Simulation summary

compound	space group	case	functional	result	experiment
tetragonal ScPb2SbO6	P4/mmm, No. 123	-2% axial strain in the [110] direction	GGA-PBEsol	lattice parameter a 5.678 angstrom; unit-cell parameter c 4.089 angstrom; mass per unit volume 8.531 g/cc; mean nearest-neighbor separation 2.150 angstrom; shortest Sc–neighbor distance in the first coordination shell 2.037 angstrom; longest Sc–X distance (X = first-shell neighbor) 2.106 angstrom	-
Si3CGe2	P3m1	-	GGA-PBE	lattice parameter a 3.681 angstrom; unit-cell parameter c 9.145 angstrom; mass per unit volume 3.738 g/cc; mean nearest-neighbor separation 2.165 angstrom	-
monoclinic Y2TaNbO8 (yttrium tantalum niobium oxide)	C2, No. 5	-	GGA-PBE	lattice parameter a 7.046 angstrom; unit cell dimension b 11.05 angstrom; unit-cell parameter c 5.094 angstrom; mass per unit volume 6.432 g/cc; mean nearest-neighbor separation 1.964 angstrom; β angle of the conventional unit cell 131.0 deg	-
orthorhombic Mg-Hf-Tl compound Mg3Hf3Tl2	Amm2, No. 38	-	DFT-LDA	lattice parameter a 4.910 angstrom; unit cell dimension b 6.319 angstrom; unit-cell parameter c 10.63 angstrom; mass per unit volume 10.24 g/cc; mean nearest-neighbor separation 2.948 angstrom	-
15R-carborundum	-	(0001) in-plane biaxial strain of -1.5%	GGA-PBEsol	lattice parameter a 3.036 angstrom; unit-cell parameter c 37.91 angstrom; mass per unit volume 3.301 g/cc; mean nearest-neighbor separation 1.866 angstrom; shortest Si–neighbor distance in the first coordination shell 1.865 angstrom; longest Si–X distance (X = first-shell neighbor) 1.891 angstrom	unstrained SiC (15R, R3m): a = 3.072, c = 37.7 Å (300 K), density 3.21 g/cm³
orthorhombic Nb3VO8 (niobium vanadium oxide)	C222, No. 21	-	GGA-PBEsol	lattice parameter a 5.595 angstrom; unit cell dimension b 8.653 angstrom; unit-cell parameter c 5.592 angstrom; mass per unit volume 5.615 g/cc; mean nearest-neighbor separation 1.965 angstrom	-
orthorhombic CrMnO4 (chromium manganese oxide)	Cmmm, No. 65	-	GGA-PBEsol	lattice parameter a 6.207 angstrom; unit cell dimension b 6.215 angstrom; unit-cell parameter c 2.852 angstrom; mass per unit volume 5.160 g/cc; mean nearest-neighbor separation 1.875 angstrom; shortest O–neighbor distance in the first coordination shell 1.874 angstrom	-
trigonal In2AlSb3 (indium aluminum antimonide)	P3m1, No. 156	-2% axial strain in the [11-20] direction	DFT-LDA	lattice parameter a 4.471 angstrom; unit-cell parameter c 10.96 angstrom; mass per unit volume 5.522 g/cc; mean nearest-neighbor separation 2.696 angstrom; shortest In–neighbor distance in the first coordination shell 2.745 angstrom; longest In–X distance (X = first-shell neighbor) 2.783 angstrom	-
TlCu2TaS4	Ama2	+2.4% biaxial strain in the (001) plane	GGA-PBEsol	lattice parameter a 7.463 angstrom; unit cell dimension b 18.40 angstrom; unit-cell parameter c 5.471 angstrom; mass per unit volume 5.665 g/cc; mean nearest-neighbor separation 2.395 angstrom; shortest Tl–neighbor distance in the first coordination shell 3.061 angstrom	TlCu2TaS4 (Ama2): a = 7.387, b = 18.092, c = 5.523 Å (diffraction, on the paper's own axes)
orthorhombic VWO5 (vanadium tungsten oxide)	Pmn2_1, No. 31	(001) in-plane biaxial strain of -1.2%	r²SCAN	lattice parameter a 3.753 angstrom; unit cell dimension b 3.867 angstrom; unit-cell parameter c 12.25 angstrom; mass per unit volume 5.879 g/cc; mean nearest-neighbor separation 1.783 angstrom; shortest W–neighbor distance in the first coordination shell 1.767 angstrom	-
rhombohedral Fe6VSi4 (iron vanadium silicide)	R-3m, No. 166	-	GGA-PBE	lattice parameter a 4.844 angstrom; unit-cell parameter c 18.98 angstrom	-
monoclinic Zr2TiPdSi4 (zirconium titanium palladium silicide)	Pm, No. 6	(010) in-plane biaxial strain of +1.2%	r²SCAN	lattice parameter a 5.097 angstrom; unit cell dimension b 3.669 angstrom; unit-cell parameter c 7.296 angstrom; mass per unit volume 5.466 g/cc; mean nearest-neighbor separation 2.514 angstrom; shortest Zr–neighbor distance in the first coordination shell 2.686 angstrom	-
NiAs-type platinum monobismuthide	P6_3/mmc, No. 194	-	GGA-PBEsol	lattice parameter a 4.365 angstrom; unit-cell parameter c 5.482 angstrom; mass per unit volume 14.84 g/cc; mean nearest-neighbor separation 2.805 angstrom; minimum distance from Pt to any other atom 2.741 angstrom	a = 4.315, c = 5.49 Å (NiAs type)
BaSrF2Cl2	Imma	+1% uniaxial strain along [010]	GGA-PBE	lattice parameter a 6.073 angstrom; unit cell dimension b 6.184 angstrom; unit-cell parameter c 14.29 angstrom; mass per unit volume 4.131 g/cc; mean nearest-neighbor separation 2.765 angstrom; shortest Ba–neighbor distance in the first coordination shell 2.681 angstrom	-
PdPtCo2O4	C2/m	+1% biaxial strain in the (010) plane	DFT-LDA	lattice parameter a 11.93 angstrom; unit cell dimension b 2.760 angstrom; unit-cell parameter c 4.862 angstrom; mass per unit volume 10.12 g/cc; mean nearest-neighbor separation 1.900 angstrom; shortest Co–neighbor distance in the first coordination shell 1.866 angstrom	-
rhombohedral Hg2AsI	R3m, No. 160	(0001) in-plane biaxial strain of -0.8%	GGA-PBEsol	lattice parameter a 4.465 angstrom; unit-cell parameter c 22.97 angstrom; mass per unit volume 7.575 g/cc; mean nearest-neighbor separation 2.669 angstrom; shortest As–neighbor distance in the first coordination shell 2.532 angstrom; longest As–X distance (X = first-shell neighbor) 2.581 angstrom	-